DFT results

crystal & space group & system & method & remark & result & measured \\
\hline
SrSnIrO6 & P-31c & at 300 K & DFT-r2SCAN & - & force from third-order IFCs as % of that from second-order IFCs at classical thermal displacements 15; percentage contribution of four-phonon processes to the scattering of heat-carrying phonons 6; percentage of lattice thermal conductivity from wave-like tunnelling 3 & - \\
Mg$_3$PN & P4/mbm, no. 127 & electrons as charge carriers & r²SCAN + spin-orbit coupling & - & Seebeck coefficient (1e+18 cm⁻³ doping, 900 K) -596 uV/K; Seebeck coefficient (1e+19 cm⁻³ doping, 900 K) -400 uV/K; Seebeck coefficient (1e+20 cm⁻³ doping, 900 K) -216 uV/K; Seebeck coefficient (1e+21 cm⁻³ doping, 900 K) -90 uV/K & - \\
Ag$_2$CdSiSeS$_3$ & Cm, no. 8 & electrons as charge carriers & HSE06 + spin-orbit coupling & - & Seebeck coefficient (1e+18 cm⁻³ doping, 300 K) -293 uV/K; Seebeck coefficient (1e+19 cm⁻³ doping, 300 K) -121 uV/K; Seebeck coefficient (1e+20 cm⁻³ doping, 300 K) -32 uV/K & - \\
YCuZrS$_4$ & Imma, no. 74 & - & DFT-r2SCAN & - & E$_{form}$ -1.68 eV per atom & - \\
Ba3FeIr2O9 & P63/mmc & - & r²SCAN+U & - & one-dimensional rms displacement of Ba atoms at 0 K 0.036 angstrom; one-dimensional rms displacement of Fe atoms at 0 K 0.040 angstrom; one-dimensional rms displacement of Ir atoms at 0 K 0.026 angstrom; one-dimensional rms displacement of O atoms at 0 K 0.058 angstrom & - \\
CdInPS & R3m, no. 160 & calculated at 300 K & r²SCAN+rVV10 & - & phonon frequency at which cumulative κ$_{lat}$ reaches 50% of the total 42 cm^-1; phonon frequency at which cumulative κ$_{lat}$ reaches 90% of the total 87 cm^-1 & - \\
PtS & P42/m & - & DFT-r2SCAN & - & one-dimensional rms displacement of Pt atoms at 298 K 0.064 angstrom; one-dimensional rms displacement of S atoms at 298 K 0.065 angstrom & - \\
SmPtAs & P63/mmc & - & DFT-r2SCAN & - & energy below which phonons contribute half of the electrical resistivity at 77 K 10 meV & - \\
BaMgSbF & P4/nmm, no. 129 & calculated at 300 K & r²SCAN+rVV10 & - & force from third-order IFCs as % of that from second-order IFCs at classical thermal displacements 20; percentage contribution of four-phonon processes to the scattering of heat-carrying phonons 7; percentage of lattice thermal conductivity from wave-like tunnelling 2 & - \\
Zr$_2$Si (dizirconium silicide) & I4/mcm, no. 140 & - & DFT-r2SCAN & - & compressive thermal stress along a per unit temperature rise in a fixed cell at 300 K 2.4 MPa/K; thermal pressure coefficient along the b axis at 300 K 2.4 MPa/K; thermal pressure coefficient along the c axis at 300 K 3.5 MPa/K & - \\
double perovskite WCdSr2O6 & P21/c & - & DFT-r2SCAN & - & ion-clamped dielectric constant 4.34; ionic contribution to the dielectric constant 17.7; real part of the refractive index 2.08; refractive index anisotropy (Δn) 0.015; reflectance in the transparent region below the gap 0.123; electronic dipole polarizability 17.2 Å³ per formula unit & - \\
AgMg$_2$AlS$_4$ & I$\bar{4}$2m, no. 121 & - & DFT-r2SCAN & - & wavenumber ν̃ of the most intense IR line 430 cm^-1; I$_{IR}$ of the strongest band 983 km/mol; total infrared absorption intensity 2981 km/mol; highest polar LO phonon frequency 478 cm^-1 & - \\
Sr$_2$CaTeO$_6$ & P2$_1$/c, no. 14 & holes in the valence band & r²SCAN + spin-orbit coupling & The holes are so heavy that they may hop rather than move in bands, which the calculation assumes & Seebeck coefficient (1e+18 cm⁻³ doping, 900 K) 914 uV/K; Seebeck coefficient (1e+19 cm⁻³ doping, 900 K) 716 uV/K; Seebeck coefficient (1e+20 cm⁻³ doping, 900 K) 517 uV/K; Seebeck coefficient (1e+21 cm⁻³ doping, 900 K) 320 uV/K & - \\
MgNb2O4 & Pbcm & - & DFT-r2SCAN & - & E$_{form}$ -2.71 eV per atom & - \\
Ca$_3$Sn$_2$S$_7$ & P6$_3$, no. 173 & calculated at 600 K & r²SCAN+rVV10 & - & phonon frequency at which cumulative κ$_{lat}$ reaches 50% of the total 42 cm^-1; phonon frequency at which cumulative κ$_{lat}$ reaches 90% of the total 88 cm^-1 & - \\
Cu3AsS4 & I-42m & - & HSE06 + spin-orbit coupling & - & intrinsic carrier concentration n$_i$ at T = 600 K 8.1e+16 cm⁻³; intrinsic carrier concentration n$_i$ at T = 900 K 1.8e+18 cm⁻³ & - \\
Ba$_2$V$_3$O$_9$ & P2$_1$, no. 4 & calculated at 300 K & r²SCAN+U & - & a-axis lattice thermal conductivity of a single 100 nm grain 0.63 W/(m K); intragrain lattice thermal conductivity along b for a grain size of 100 nm 1.0 W/(m K); c-axis κ$_{ph}$ within one 100 nm crystallite 0.77 W/(m K) & - \\
O1-cobalt dioxide & - & calculated at 300 K & r²SCAN+U+rVV10 & - & median velocity of phonons carrying heat along the worst-conducting direction 1.4 km/s; median relaxation time τ of the heat carriers in the most thermally resistive direction 39 ps & - \\
NH6AsO4 & I-42d & electrons & r²SCAN + spin-orbit coupling & - & Seebeck coefficient (1e+18 cm⁻³ doping, 600 K) -502 uV/K; Seebeck coefficient (1e+19 cm⁻³ doping, 600 K) -306 uV/K; Seebeck coefficient (1e+20 cm⁻³ doping, 600 K) -130 uV/K & - \\
C$_4$H$_3$Cl$_4$O$_4$Rb & P$\bar{1}$, no. 2 & - & r²SCAN+rVV10 and r²SCAN & - & wavenumber ν̃ of the most intense IR line 2001 cm^-1; I$_{IR}$ of the strongest band 4341 km/mol; total infrared absorption intensity 10319 km/mol; highest polar LO phonon frequency 3134 cm^-1 & - \\
melilite-type Sr$_2$MnSi$_2$O$_7$ & - & - & r²SCAN+U & - & energy above the convex hull 0.0 meV/atom; density 3.87 g/cm^3 & - \\
ordered ZnSe$_{0.75}$S$_{0.25}$ & P$\bar{4}$3m, no. 215 & - & DFT-r2SCAN & - & specific heat at constant volume at 298 K 0.353 J/(g K) & - \\
ABW-type CsAlSiO$_4$ & - & - & DFT-r2SCAN & - & V/N 16.4 Å3/atom & volume = 16.22 Å³/atom (diffraction) \\
Sr$_2$MgPtO$_6$ & R$\bar{3}$, no. 148 & - & DFT-r2SCAN & - & u$_{rms}$ of Sr along c at 298 K 0.091 angstrom; root-mean-square displacement of strontium perpendicular to the c axis at 298 K 0.091 angstrom; u$_{rms}$ of Mg along c at 298 K 0.069 angstrom; root-mean-square displacement of magnesium perpendicular to the c axis at 298 K 0.072 angstrom; u$_{rms}$ of Pt along c at 298 K 0.055 angstrom; root-mean-square displacement of platinum perpendicular to the c axis at 298 K 0.057 angstrom & - \\
ordered Mg$_{0.5}$Cd$_{0.5}$S & P$\bar{4}$m2, no. 115 & electrons as charge carriers & HSE06 + spin-orbit coupling & - & Seebeck coefficient (1e+18 cm⁻³ doping, 900 K) -451 uV/K; Seebeck coefficient (1e+19 cm⁻³ doping, 900 K) -258 uV/K; Seebeck coefficient (1e+20 cm⁻³ doping, 900 K) -98 uV/K & - \\
δ′-NbN & P63/mmc & at 300 K & DFT-r2SCAN & - & phonon frequency at which cumulative κ$_{lat}$ reaches 50% of the total 182 cm^-1; phonon frequency at which cumulative κ$_{lat}$ reaches 90% of the total 234 cm^-1 & - \\
NiAl2O4 & P4122 & - & r²SCAN+U and HSE06 & signs depend on the cell's orientation & piezoelectric modulus d$_{14}$ 0.2 pC/N & - \\
BiTeO$_4$ & C2, no. 5 & - & DFT-r2SCAN & - & Kurtz–Perry effective second-harmonic generation coefficient d$_{KP}$ 1.98 pm/V; largest nonlinear optical coefficient d with fundamental and second harmonic polarised in the same direction 3.34 pm/V; Miller's rule coefficient Δ 0.025 pm/V & - \\
alpha-Eu$_2$GeS$_4$ & - & - & DFT-r2SCAN & - & energy above the convex hull 0.0 meV/atom; cohesive energy 4.46 eV per atom; density 4.87 g/cm^3 & density = 4.889 g/cm³ (α, monoclinic, 298 K, calculated from X-ray cell) \\
CH$_3$O$_3$PSn (tin(II) methylphosphonate) & P2$_1$/c, no. 14 & - & DFT-HSE06 & - & ion-clamped dielectric constant 2.97; real part of the refractive index 1.72; refractive index anisotropy (Δn) 0.061; reflectance in the transparent region below the gap 0.071; electronic dipole polarizability 10.5 Å³ per formula unit & - \\
YPdIn & P$\bar{6}$2m, no. 189 & - & DFT-r2SCAN & - & plasma frequency along the a axis 2.9 eV; c-axis plasma frequency 5.1 eV & - \\
GaTiSbO6 & P42nm & at 300 K & DFT-r2SCAN & - & lattice heat conductivity 13 W/(m K); lattice contribution to thermal conductivity in the isotopically pure limit 13 W/(m K); κ$_L$ at 100 nm grain size 8.1 W/(m K); thermal diffusivity due to phonons 4.7 mm²/s; constant-volume heat capacity 2.84 MJ/(m³ K); heat-capacity-weighted relative anharmonic linewidth (% of phonon frequency) 1.7 & - \\